Computed values

* HfSe₆TaTi [P3m1]: rVV10 DOS near EF (about ±0.2 eV) 0.402 states/eV per atom, modulus of rigidity (Hill average) 24.54 GPa, Young's modulus (Voigt–Reuss–Hill average) 60.75 GPa, elastic constant C11 112.2 GPa, elastic constant C12 25.80 GPa, elastic constant C13 13.77 GPa
* ordered Ge₀.₅Si₅.₅C [R3m]: r²SCAN E_form 0.26 eV atom⁻¹
* As₂Nb [C2/m], +0.5% (001) biaxial strain: optB86b-vdW volume 18.3 Å^3/atom; vs expt.: unstrained As2Nb (C2/m): volume = 18.01 Å³/atom (295 K, diffraction)
* AlCuInLiTe₄ [I-4]: HSE computed bandgap energy 2.15 eV
* MgCdTe2 [Pm]: TM E_form -0.54 eV atom⁻¹
* Al₈CuPt₃ [Pm-3m]: GGA-PBEsol softest optical mode frequency at q = 0 (negative if unstable) 103.3 cm^-1
* LaZnIn2 [C2/m]: r²SCAN DOS near EF (about ±0.4 eV) 0.462 states/eV per atom, max. Γ phonon freq. (computed cell) 159.2 cm^-1
* Tl3TeBr [C2/m]: r2SCAN+rVV10 average distance from the Br site to its 5 nearest neighbors 3.352 Å